In the lab, CaTiO3 (perovskite, Pnma) shows a shear modulus of 104 GPa (isotropic aggregate value).
Task: estimate the PET-OMAD-S (machine-learned potential) result for CaTiO₃ in Pm3̄m.
Answer: Hill shear modulus 107.0 GPa, VRH Young's modulus 268.6 GPa, c11 355.0 GPa, c12 96.79 GPa and c44 94.37 GPa

Q: What does HSE06 give for GeBi₃SbTe₇ in P3m1?
A: The computed min. direct gap is 0.619 eV.

Q: What does LDA give for W₃ReSe₂Te₆ in Pm?
A: The density of states within about 0.4 eV of the Fermi energy is 0.348 states/eV per atom.

Q: What does PBE give for L12 Ag₃Au in Pm3̄m?
A: The density of states within about 0.2 eV of the Fermi energy is 0.275 states/eV per atom.

Task: estimate the PBE+D3 result for CdSnO2 in P4/nmm (remark: doubtful: it includes the strain energy of another functional's geometry).
Answer: formation energy from the elements -0.98 eV per atom

Q: What does r2SCAN give for ordered InP₀.₆As₀.₄ in R3m?
A: The CBM effective mass is 0.05 mₑ.

As measured, NiTi (P21/m) has a volume of 13.73 Å³/atom (diffraction).
Task: estimate the r2SCAN result for NiTi in R3̄m (remark: doubtful: it relaxed to a cell whose proportions differ from the given one's by over 8%).
Answer: volume per atom 13.8 Å³/atom

Task: estimate the PBE+D3(BJ) result for GaSbSTe2 in R3m.
Answer: formation energy from the elements -0.19 eV per atom

Task: estimate the PBE result for Ga₃P₂Bi in I4̄m2.
Answer: volume per atom 24.6 Å³/atom

Q: What does PBEsol+D3 give for Ga4Se3S in R3m?
A: The volume per atom is 23.5 Å³/atom.

Q: What does PBE give for TlInV₂O₆ in R3̄ (ordered R3̄ structure with 100% unlike-atom pairs)?
A: The CBM effective mass is 4.75 mₑ.

Q: What does r2SCAN give for CaCu2P2 in I4/mmm (on the lattice of CaPd2P2) (remark: without LO-TO splitting)?
A: The maximum zone-center phonon frequency (no LO-TO splitting) is 347 cm^-1.

Q: What does PBEsol give for FeGa₃ in P4₂/mnm?
A: The orientationally averaged effective hole mass (harmonic average) is 1.265 mₑ.

Q: What does PET-OMAD-S (machine-learned potential) give for Li3Cu3NAs in Pmmm?
A: The formation energy from the elements is 0.10 eV per atom.

Q: What does r2SCAN give for MnSbO₃ in C2/c (ferromagnetic (100) planes stacked antiferromagnetically) (remark: doubtful: it includes the strain energy of another functional's geometry)?
A: The ΔE vs. FM start is 82.68 meV per Mn atom.

Experimentally, Co4N (Pm-3m) has an ordered moment of 1.75 μB (film, for Co, 17 K, polarised neutron reflectivity at 0.5 T).
Task: estimate the r2SCAN result for antiperovskite Co₄N (ε_[111] = +2.4%, uniaxial).
Answer: density of states within about 0.2 eV of the Fermi energy 0.850 states/eV per atom, degree of spin polarisation around EF -76.17 % and maximum local spin moment 2.080 μ_B

Task: estimate the SevenNet-l3i5 (machine-learned potential) result for HfCoSi₂ in Pmma (remark: without LO-TO splitting).
Answer: maximum zone-center phonon frequency (no LO-TO splitting) 437 cm^-1

Task: estimate the LDA result for InGaNAs in R3m (under biaxial strain of -1% in the (112̄0) plane).
Answer: density of states within about 0.2 eV of the Fermi energy 0.303 states/eV per atom and avg. in-plane stress (+ = tension) -1.033 GPa

Q: What does r2SCAN give for LaAgAl3 in I4mm (on the lattice of LaCuAl3)?
A: The computed bandgap is 0.00 eV.

Task: estimate the AM05 result for ordered Zr₀.₅Ti₀.₅TaSi₂ in Pmm2.
Answer: density of states within about 0.2 eV of the Fermi energy 0.502 states/eV per atom

Q: What does PBE+D3(BJ) give for trigonal Te in P3221?
A: The min. optical phonon freq. at Γ (imag. as negative) is 80.99 cm^-1.

Experiment gives AuZn (Pm-3m) a volume of 16.23 Å³/atom (diffraction).
Task: estimate the PBEsol result for B2 AuZn.
Answer: volume per atom 15.3 Å³/atom

Task: estimate the HSE06 result for TaVO₅ in Pmm2.
Answer: computed bandgap 2.18 eV

Q: What does PBEsol give for a two-dimensional (2D) nanosheet of VS₂ (in-plane uniaxial ε = +3%, ⊥ shortest lattice translation) (remark: doubtful)?
A: The density of states within about 0.2 eV of the Fermi energy is 0.426 states/eV per atom.

Q: What does LDA give for NaMnBi in P4/nmm (under biaxial strain of -1.5% in the (110) plane) (remark: doubtful: the gap is so narrow that the bands may be inverted)?
A: The orientationally averaged effective hole mass (harmonic average) is 0.318 mₑ.

Task: estimate the r2SCAN result for Ba₃B₂As₄ in P2₁2₁2₁.
Answer: CBM effective mass 0.71 mₑ

Task: estimate the SevenNet-0 (machine-learned potential) result for Ag2CuSn in Pm.
Answer: volume per atom 17.8 Å³/atom

Task: estimate the PBEsol result for Ti₃Al₅ in P4/mmm (keeping the Mo₃Al₅ lattice).
Answer: density of states within about 0.2 eV of the Fermi energy 0.596 states/eV per atom

Task: estimate the PBE+D3(BJ) result for ZrPtS₄ in P2/m.
Answer: orientationally averaged effective hole mass (harmonic average) 0.530 mₑ

Q: What does LDA give for VSeTe in P6̄m2 (ordered P6̄m2 structure with 30% unlike-atom pairs)?
A: The magnetic moment is 0.14 μB per atom.

Task: estimate the MACE-MPA-0 (machine-learned potential) result for ordered Sn₀.₅Ge₀.₅Se₀.₂₅S₀.₅Te₀.₂₅ in Pm (ordered Pm structure with 44% unlike-atom pairs).
Answer: energy per atom referenced to the Pm-ordered phase with 67% unlike pairs 7.054 meV/atom

Task: estimate the PBE result for Sc2Ru3Ni3C2 in P-4m2 (+2% biaxial strain in the (001) plane).
Answer: volume per atom 12.9 Å³/atom